1. HgAuSeF in P21/m: r2SCAN meta-GGA density 8.98 g/cm3, energy relative to competing phases 86 meV/atom, atomisation energy per atom 2.48 eV atom⁻¹
2. Ta8Ru(10-10) in #148: r²SCAN+rVV10 electron work function 4.84 eV
3. CuAu-type InGaAs2: r²SCAN+rVV10 phononic thermal conductivity κ_ph parallel to the crystallographic a axis at room temperature from the BTE at the r2SCAN level 21.80 W m-1 K-1, lattice contribution to the thermal conductivity along b at room temperature (Boltzmann transport, r2SCAN meta-GGA) 21.80 W m-1 K-1, lattice thermal conductivity along the c axis at room temperature (BTE, r2SCAN) 19.13 W m-1 K-1, cutoff MFP giving half of the total lattice thermal conductivity at room temperature by the BTE with the r2SCAN meta-GGA 228.9 nm, isotropic average of the lattice thermal conductivity tensor at room temperature without isotopic disorder (phonon Boltzmann equation, r2SCAN meta-GGA) 21.02 W m-1 K-1, 4-phonon to total scattering rate ratio for heat-carrying modes (phonon BTE, r2SCAN, 300 K) 12.0 %; vs lab value: In0.5Ga0.5As (alloy, F-43m): thermal conductivity = 0.05 W/(cm K) (polycrystal, lattice part, minimum of the alloy series)
4. Mg2CdIn5(010) in #55: r2SCAN meta-GGA surface energy σ 0.49 J m⁻²
5. ZnS (zinc sulfide) in #180, temperature: 600, doping: 20: r²SCAN with spin-orbit coupling electron conductivity effective mass m*_c (n = 10²⁰ cm⁻³, T = 600 K) 0.24 m0, maximum n-type power factor at 600 K (τ = 10 fs) 4.8 μW/(cm K²), peak thermoelectric power factor (PF) for electrons along the most favorable axis at 600 K with a constant relaxation time of 10 fs 33.3 μW/(cm K²), inertial (conductivity) effective mass at 600 K with 10²⁰ holes/cm³ 0.55 m0, p-type PF_max (600 K, τ = 10 fs) 33.9 μW/(cm K²), peak thermoelectric power factor (PF) for holes along the most favourable axis at 600 K with a constant relaxation time of 10 fs 72.6 μW/(cm K²)
6. X2-yttrium orthosilicate: r2SCAN meta-GGA highest principal lattice thermal conductivity (LTC) at room temperature from an r2SCAN phonon BTE calculation 3.95 W m-1 K-1, r2SCAN gain in phonon thermal conductivity at room temperature with all elements monoisotopic 0.12 %
7. ZrCu4Ag(100) in #216: DFT (PBEsol) electron work function 4.59 eV
8. CaGa2S4 (calcium thiogallate) in #66: derived from AMSET without the carriers' screening of phonons (r²SCAN's bands fitted to HSE06's, with spin-orbit coupling), and from the phonons' Boltzmann equation (r²SCAN) ZT_max (n-type, T = 600 K, κ_ph scaled from 300 K) 0.196
9. TlSr4O5 in #87: r²SCAN+rVV10 density 6.27 g/cm3, energy relative to competing phases 39 meV/atom, atomisation energy per atom 5.01 eV atom⁻¹, total density of states (TDOS) at E_F 0.12 per eV per atom
10. Te2SeO7 in #31: r2SCAN meta-GGA density 4.73 g/cm3, energy relative to competing phases 23 meV/atom, atomisation energy per atom 3.58 eV atom⁻¹; vs lab value: density = 4.82 g/cm³ (directly measured density, not X-ray)
11. GaS2 in #2: HSE06 with spin-orbit coupling, on the junction's k-mesh theoretical SOC-included band gap of the junction's host crystal 2.17 eV
12. La6BO6N3 in #36: r2SCAN meta-GGA net magnetic moment μ 0.00 μB per atom
13. cubic magnesium arsenide in #206: r2SCAN meta-GGA net magnetic moment μ 0.00 μB per atom
14. BIBO (bismuth triborate): HSE06 hybrid DFT high-frequency dielectric constant 3.08, lowest optical phonon frequency at Γ 123 cm-1, max. Gamma-point phonon frequency (incl. LO/TO splitting) 1553 cm-1; vs lab value: electronic permittivity = 2.9 (monoclinic, single crystal, along b, 300 K, polarized IR reflectivity)
15. SrGaTaO5 in #15: MPB, on r²SCAN with the gap of HSE06 shortest wavelength with anomalous dispersion in a waveguide 652 nm
16. TaNi5Zn2 in #123: r2SCAN meta-GGA net magnetic moment μ 0.00 μB per atom